Q: What does PBE give for Tl$_2$TeBr$_6$ in P4/mnc?
A: The magnetization M is 0.00 Bohr magnetons per atom.

Task: estimate the r2SCAN result for K$_2$NaOsO$_6$ in Fmm2.
Answer: ρ$_{calc}$ 4.43 g/cc and cohesive energy (E$_{coh}$) 4.22 eV/atom

Q: What does r2SCAN give for EuZnSn in Pnma?
A: The magnetization M is 2.35 Bohr magnetons per atom.

Q: What does r2SCANh give for BaSr$_3$S$_4$ in Pm$\bar{3}$m?
A: The heat of formation is -2.46 eV/atom.

Task: estimate the r2SCAN+rVV10 result for LiCuIn$_2$Te$_4$ in I$\bar{4}$.
Answer: magnetization M 0.00 Bohr magnetons per atom

Task: estimate the r2SCAN+rVV10 result for SrBe2N2 in P-3m1.
Answer: average volume per atom 10.1 Å3/atom
In experiments on SrBe2N2 (I4/mcm), the volume is 11.93 Å³/atom (diffraction).

Q: What does r2SCAN+rVV10 give for europium(II) carbodiimide (EuCN$_2$) in Pnnm?
A: The average volume per atom is 15.4 Å3/atom.

Task: estimate the HSE06 result for K$_2$Be(SO$_4$)$_2$ in P3.
Answer: average volume per atom 15.6 Å3/atom

Task: estimate the r2SCAN+rVV10 result for manganic oxide (Mn$_2$O$_3$) in Pbcn.
Answer: ρ$_{calc}$ 5.22 g/cc, energy above the lowest-energy combination of other phases 74 meV/atom and cohesive energy (E$_{coh}$) 5.14 eV/atom
When Mn2O3 (Ia-3) is measured, the cohesive energy is 2267.9 kJ/mol (enthalpy of atomisation at 298 K). When Mn2O3 (phase not stated) is measured, the density is 4.8 g/cm³.

Task: estimate the PBE result for BiIrSe in P2$_1$3.
Answer: heat of formation -0.23 eV/atom

Task: estimate the r2SCAN result for ZrPtCuIn in F$\bar{4}$3m.
Answer: average volume per atom 17.2 Å3/atom

Task: estimate the r2SCAN result for Mn$_3$Ge$_2$Sb in P6$_3$/mmc.
Answer: average volume per atom 18.1 Å3/atom

Q: What does HSE06 give for CsSO3F in R3m?
A: The magnetization M is 0.00 Bohr magnetons per atom.

Task: estimate the r2SCAN result for PtSnTe in P2$_1$3.
Answer: ρ$_{calc}$ 10.46 g/cc, energy above the lowest-energy combination of other phases 14 meV/atom and cohesive energy (E$_{coh}$) 4.29 eV/atom

Q: What does r2SCAN+D4 give for Bi$_5$Te$_4$I in R3m?
A: The average volume per atom is 36.6 Å3/atom.

Task: estimate the r2SCAN result for AgCaF$_4$ in I4/mcm.
Answer: heat of formation -2.80 eV/atom

Q: What does r2SCAN+U give for tetragonal strontium nickel molybdate?
A: The saturation magnetization is 0.00 T and the energy of the lowest non-ferromagnetic order relative to the ferromagnetic state is -3 meV per magnetic atom.

Q: What does PBE give for BaCaGd2O5 in Cmcm?
A: The heat of formation is -3.12 eV/atom.

Q: What does r2SCAN give for PrBS$_3$ in C2/c (remark: 4f moments left out)?
A: The magnetization M is 0.00 Bohr magnetons per atom.

Q: What does r2SCAN give for Sr$_2$Fe$_3$O$_6$I in Fmm2?
A: The largest atom-resolved magnetic moment is 3.51 μ_B, the saturation magnetization is 0.00 T and the energy of the lowest non-ferromagnetic order relative to the ferromagnetic state is -445 meV per magnetic atom.

Q: What does r2SCAN give for Pd$_2$ZnAs in Cmcm?
A: The incompressibility is 139 GPa.

Q: What does r2SCAN+U give for CrWO$_4$F$_2$ in P1?
A: The calculated E$_g$ is 0.00 eV.

Task: estimate the r2SCAN result for ZrSiSb in P4/nmm.
Answer: modulus of rigidity (G) 88 GPa and Young's modulus E 208 GPa

Task: estimate the HSE06 result for Ca$_2$TiF$_6$ in Immm.
Answer: calculated E$_g$ 3.31 eV

Task: estimate the PBE result for barium diiodide (BaI$_2$) in Fm$\bar{3}$m.
Answer: ρ$_{calc}$ 4.47 g/cc, energy above the lowest-energy combination of other phases 4 meV/atom and cohesive energy (E$_{coh}$) 3.33 eV/atom
When BaI2 (Pnma) is measured, the cohesive energy is 244.8 kcal/mol (298 K). When BaI2 (orthorhombic, Pnma) is measured, the density is 5.15 g/cm³ (298 K).

Task: estimate the a learned potential, harmonic, on a structure that the potential relaxed and DFT didn't result for NaLiAl$_2$Se$_4$ in I$\bar{4}$.
Answer: minimum optical mode frequency at Γ from a machine-learning force field (MLFF, imaginary modes negative) 69 cm⁻¹, MLIP highest zone-center phonon frequency without the non-analytical correction 387 cm⁻¹, lowest phonon frequency at cell-doubling wavevectors from a machine-learning potential (negative if imaginary) 29 cm⁻¹, largest imaginary phonon frequency from a machine-learning potential (given as negative, 0 if none) 0 cm⁻¹, highest phonon frequency from a machine-learned interatomic potential 430 cm⁻¹ and MLIP-predicted mean phonon wavenumber 206 cm⁻¹

Task: estimate the an independent-particle absorption spectrum (r2SCAN, shifted to HSE06's gap) result for SD-Li$_2$PO$_2$N (gap: HSE06, wavelength: 589, thickness: 500).
Answer: calculated optical absorption edge minus bandgap 0.74 eV, polarization-dependent absorption edge shift 0.27 eV, absorption coefficient at 589 nm 0.00 per μm, maximum theoretical power conversion efficiency (PCE) of a solar absorber layer 500 nm thick 0.0 % and V$_d$ 70.6

Q: What does r2SCAN give for ScTiBN in Cmcm?
A: The incompressibility is 212 GPa.

Q: What does r2SCAN+rVV10 give for Na$_2$CuBe$_3$P$_3$ in Cm?
A: The calculated E$_g$ is 1.13 eV.

Q: What does r2SCAN+rVV10 give for RbKO in Pnma?
A: The average volume per atom is 20.7 Å3/atom.

Q: What does HSE06 give for MgBeSi$_2$N$_4$ in Pmn2$_1$?
A: The calculated smallest direct gap is 5.92 eV.

Q: What does r2SCAN give for Mo$_9$H in I$\bar{4}$m2?
A: The incompressibility is 269 GPa.